Q: What does DFT-PBEsol give for a nanosheet of tungsten sulfide WS2 (under an in-plane biaxial strain of +2%)?
A: The calculated lowest direct bandgap is 1.663 eV.

Task: estimate the HSEsol result for rock salt InN.
Answer: calculated lowest direct bandgap 1.756 eV
In experiments on InN (P63mc), the band gap is 0.7 eV (300 K, direct).

Q: What does HSE06@PBE give for the cesium lead tin chloride Cs2PbSnCl6 (#83) (-2% uniaxial deformation along [110])?
A: The calculated lowest direct bandgap is 1.904 eV.

Q: What does HSE06@PBE give for NaNbO3 (P4/mbm) (at 8 GPa)?
A: The calculated lowest direct bandgap is 4.124 eV.
In the lab, NaNbO3 (Pbcm) at ambient pressure shows a smallest direct gap of 4.45 eV (295 K, spectroscopic ellipsometry).

Q: What does HSE06@PBE give for CaF2 (Pnma) (-3% uniaxial strain along [010])?
A: The calculated lowest direct bandgap is 10.09 eV.
Experimentally, unstrained CaF2 (Fm-3m) has a smallest direct gap of 12.1 eV (far-UV reflectance).

Task: estimate the DFT-PBEsol result for Ag3 As1 O3 (#161).
Answer: calculated lowest direct bandgap 2.156 eV

Task: estimate the DFT-PBEsol result for Ge1 O8 Si1 Sn2 (#6) (under biaxial strain of +1.5% in the (001) plane, other dimensions fixed).
Answer: calculated lowest direct bandgap 1.123 eV

Task: estimate the DFT-HSE06 result for C1 Hg1 K4 S1 (#160) (-1% isotropic strain within the (0001) plane).
Answer: calculated lowest direct bandgap 1.035 eV

Task: estimate the HSE03 result for Pb3 S1 Te2 (#139) (+0.8% isotropic strain within the (001) plane).
Answer: calculated lowest direct bandgap 0.679 eV

Task: estimate the HSE06@PBE result for Al1 B2 N3 (#186) (+0.5% isotropic strain within the (0001) plane).
Answer: calculated lowest direct bandgap 6.603 eV

Task: estimate the DFT (LDA) result for Mo4SSe7 (Pm) (+2.4% uniaxial strain along [100]).
Answer: calculated lowest direct bandgap 1.058 eV

Q: What does DFT-r2SCAN give for sulvanite-type Cu3NbS4?
A: The calculated lowest direct bandgap is 2.274 eV.

Q: What does HSE06@PBE give for the sodium calcium bromide NaCaBr3 (#221)?
A: The calculated lowest direct bandgap is 4.469 eV.

Q: What does DFT-r2SCAN give for a nanosheet of tin sulfide SnS2?
A: The calculated lowest direct bandgap is 2.219 eV.

Task: estimate the revPBE+D3 result for the magnesium bromide MgBr2 (#166) (lattice fixed to that of MgCl2).
Answer: calculated lowest direct bandgap 4.953 eV
In the lab, unstrained MgBr2 (P-3m1) shows a band gap of 8.2 eV.

Task: estimate the WC result for the tin zinc zirconium oxide SnZn3Zr4O12 (#204).
Answer: calculated lowest direct bandgap 3.470 eV

Task: estimate the HSE06@PBE result for In3GaO6 (R3) (-1.2% uniaxial strain along [0001]).
Answer: calculated lowest direct bandgap 2.803 eV

Q: What does PBE+SOC give for C2 Hf1 Si1 (#186)?
A: The calculated lowest direct bandgap is 1.006 eV.

Task: estimate the DFT-PBE result for Ge2SbAsTe5 (P3m1) (+1% biaxial strain in the (0001) plane).
Answer: calculated lowest direct bandgap 0.267 eV

Q: What does DFT-r2SCAN give for the strontium calcium titanium oxide SrCaTi2O6 (#44) (lattice fixed to that of SrCaZr2O6)?
A: The calculated lowest direct bandgap is 2.858 eV.

Task: estimate the PBE0@PBE result for Ge2 N4 Si1 (#11).
Answer: calculated lowest direct bandgap 4.927 eV

Q: What does DFT-PBE give for the tin indium tantalum oxide Sn2InTaO6 (#123)?
A: The calculated lowest direct bandgap is 1.799 eV.

Q: What does DFT (LDA) give for the scandium indium oxide ScInO3 (#9) (lattice fixed to that of ScBiO3)?
A: The calculated lowest direct bandgap is 1.716 eV.

Q: What does DFT-PBE give for B1 Ga1 O2 S1 (#46) (sheared by +1.2% between the [010] and [001] axes)?
A: The calculated lowest direct bandgap is 1.717 eV.